Calculated properties

We ran HSE06@PBE on the (010) facet of TlGaAlP₃ (thallium gallium aluminum phosphide) (space group Imm2) (6.0 Å thick film) and found that its calculated E_gap is 0.97 eV.
We ran hybrid DFT (HSE06) on Ba₂RuSnO₆ (barium ruthenium tin oxide) (space group Fm3̄m) and found that its calculated E_gap is 0.00 eV.
When WMo₂Si₆ (tungsten molybdenum silicide) (space group C222) is calculated with DFT (r2SCAN) (remark: doubtful: so small a gap may close between the k-points), the calculated E_gap is 0.03 eV.
When the (100) facet of PtPdGeSi (space group Pmn2₁) (7.2 Å thick film) is calculated with DFT (r2SCAN), the calculated E_gap is 0.00 eV.
We ran DFT (PBE) on a (112̄0)-oriented film of GeTe (approximately 8 Å thick) and found that its calculated E_gap is 0.70 eV.
We ran HSE06@PBE on a 2D sheet of Al₄In₂TeSe₃S₂ and found that its calculated E_gap is 2.80 eV.
We ran PBE0@PBE on the (112̄0) facet of AlHfN₂F (space group P6̄m2) (11.6 Å thick film) and found that its calculated E_gap is 2.45 eV.
When the Hf-Sc-W-V compound HfScW₂V₂ (space group Imm2) is calculated with WC, the calculated E_gap is 0.00 eV.
We ran DFT (PBE) on GaAl₂P₃ (gallium aluminum phosphide) (space group P3m1) and found that its calculated E_gap is 1.61 eV.
When a sheet of Ge2Bi2InGaSe8 is calculated with optB88-vdW, the calculated E_gap is 0.38 eV.
When Mg₆SeS₂Te₃ (space group P6̄2m) is calculated with HSE06+D3(BJ), the calculated E_gap is 1.81 eV.
When ilmenite-type MgSiO₃ is calculated with GW (G₀W₀@PBE), the calculated E_gap is 8.47 eV. In experiments on MgSiO3 (enstatite, Pbca), the band gap is 8.8 eV (300 K, normal-incidence specular reflectance).
When the (11-20) surface of CdSnTe3 (space group R3m) (6.5 Å film) is calculated with DFT-LDA, the calculated E_gap is 0.24 eV.
When the (001) facet of reidite (ZrSiO₄) (5.3 Å thick film) is calculated with HSE06@PBE, the calculated E_gap is 6.12 eV. Measurements on bulk ZrSiO4 (body-centred tetragonal, I41/amd) find a band gap of 6.5 eV (approximate).
When the (112̄0) facet of MgZnO₂ (magnesium zinc oxide) (space group R3̄m) (4.5 Å thick film) is calculated with HSE06@PBE, the calculated E_gap is 1.94 eV. Experimentally, Mg0.5Zn0.5O (alloy) has a band gap of 4.5 eV (film, metastable solid solution).
We ran DFT (PBEsol) on SbO₂F (space group P4₂/mmc) and found that its calculated E_gap is 0.00 eV.
When RbLiO (rubidium lithium oxide) (space group P6₃/mmc) is calculated with HSE06@PBE, the calculated E_gap is 4.32 eV.
We ran HSE06@PBE on a sheet of epsilon-InSe (space group P-6m2) (1 layer) and found that its calculated E_gap is 2.32 eV. When InSe (P-6m2) is measured, the optical gap is 1.9 eV (film, 2 layers, 300 K, photoluminescence).
We ran DFT (PBE) on the (010) facet of CoWP (cobalt tungsten phosphide) (space group Pnma) (7.5 Å thick film) and found that its calculated E_gap is 0.00 eV.
When the (100) facet of TaVNbWO₈ (space group Imm2) (10.0 Å thick film) is calculated with WC, the calculated E_gap is 0.00 eV.
We ran DFT (r2SCAN) on LaY₃Zr₄O₁₄ (lanthanum yttrium zirconium oxide) (space group R3̄m) and found that its calculated E_gap is 3.66 eV.
We ran DFT (PBEsol) on a (001) film of Ag2CuAl2 (about 9 Å thick ({110} on the underlying tetragonal axes), with Au for the outermost Ag) and found that its calculated E_gap is 0.00 eV.
We ran DFT (PBEsol) on a 2D sheet of BN (space group P6̄m2) (layer count 4) and found that its calculated E_gap is 4.25 eV. Experiment gives BN (P-6m2) an optical gap of 6.15 eV (nanostructure, 1 layer, 4 K, deep-UV reflectance contrast).
We ran DFT (PBEsol) on the (101̄0) facet of wurtzite BP (space group P6₃mc) (5.5 Å thick film) and found that its calculated E_gap is 0.84 eV. In the lab, bulk BP (F-43m) shows a band gap of 2.0 eV (300 K).
We ran DFT (PBE) on YSc₂F₉ (yttrium scandium fluoride) (space group P3̄m1) and found that its calculated E_gap is 6.44 eV.
We ran DFT (PBEsol) on the (110) facet of bcc In (10.8 Å thick film) and found that its calculated E_gap is 0.00 eV. As measured, bulk In (I4/mmm) has a band gap of 0 eV (a metal, no gap).
We ran PBE+D3(BJ) on smithsonite (ZnCO₃) and found that its calculated E_gap is 3.73 eV.
We ran DFT (PBE) on the (101) surface of Li4WO4 (space group I4/m) (11.6 Å film) and found that its calculated E_gap is 0.00 eV.
When a sheet of gamma-GaSe (space group R3m) (2 layers) is calculated with PBE0@PBE, the calculated E_gap is 2.83 eV. When GaSe (R3m) is measured, the band gap is 3.5 eV (film, doped, 1 layer, 77 K, Scanning tunnelling spectroscopy).
We ran PBE0 on NaCuO2 (space group C2/m) and found that its calculated E_gap is 3.17 eV.
We ran PBE+D3 on the (110) surface of rock-salt RbBr (space group Fm-3m) (14.5 Å film) and found that its calculated E_gap is 3.82 eV. Experiment gives bulk RbBr (rocksalt, Fm-3m) a band gap of 7.4 eV.
We ran HSE06@PBE on Li3GaIn2O6 (space group C2/m) and found that its calculated E_gap is 4.22 eV.